{"compound": "Bi2Se", "space_group": "P-3m1", "system": "+3% biaxial strain in the (10-10) plane", "method": "PBE", "volume per atom [Å³ per atom]": 33}
{"compound": "strontium calcium titanium oxide (SrCaTi2O6)", "space_group": "P4mm", "system": "(001) biaxial strain, ε = +2.4%", "method": "rigid-ion Morse (force field)", "remark": "doubtful", "volume per atom [Å³ per atom]": 12}
{"compound": "manganese selenide (MnSe)", "space_group": "P6_3/mmc", "lab value": "MnSe (P63mc): volume 24.70 Å³/atom (diffraction)", "method": "PBE", "remark": "not the ground state", "volume per atom [Å³ per atom]": 19}
{"compound": "fcc Ir", "space_group": "Fm-3m", "lab value": "volume 14.15 Å³/atom (diffraction)", "method": "PBEsol", "volume per atom [Å³ per atom]": 14}
{"compound": "ordered Ta0.5Nb0.5P", "space_group": "Pmm2", "method": "PBEsol", "volume per atom [Å³ per atom]": 16}
{"compound": "lanthanum zirconium oxide (La2Zr2O7)", "space_group": "Fd-3m", "lab value": "volume 14.35 Å³/atom (diffraction)", "method": "PET-OMAD-S (machine-learned potential)", "volume per atom [Å³ per atom]": 14}
{"compound": "Ir2Ni6TaSi3", "space_group": "Pm", "method": "PET-OMat-S (machine-learned potential)", "volume per atom [Å³ per atom]": 12}
{"compound": "zirconium titanium vanadium oxide (ZrTiV2O8)", "space_group": "C222", "system": "uniaxial [100] strain of -1.5%", "method": "PBEsol", "volume per atom [Å³ per atom]": 12}
{"compound": "AlW7", "space_group": "Cmmm", "method": "PBEsol", "volume per atom [Å³ per atom]": 16}
{"compound": "lanthanum manganese silicide (LaMn2Si2)", "space_group": "I4/mmm", "system": "uniaxial [110] strain of +4.5%", "lab value": "unstrained LaMn2Si2 (I4/mmm): volume 18.03 Å³/atom (diffraction)", "method": "PBE", "volume per atom [Å³ per atom]": 17}
{"compound": "PbYPSe", "space_group": "P4/mmm", "method": "MACE-MPA-0 (machine-learned potential)", "volume per atom [Å³ per atom]": 26}
{"compound": "L21 InMnNi2", "system": "(001) biaxial strain, ε = -2.4%", "lab value": "unstrained InMnNi2 (Fm-3m): volume 13.96 Å³/atom (diffraction)", "method": "PET-OMat-S (machine-learned potential)", "volume per atom [Å³ per atom]": 14}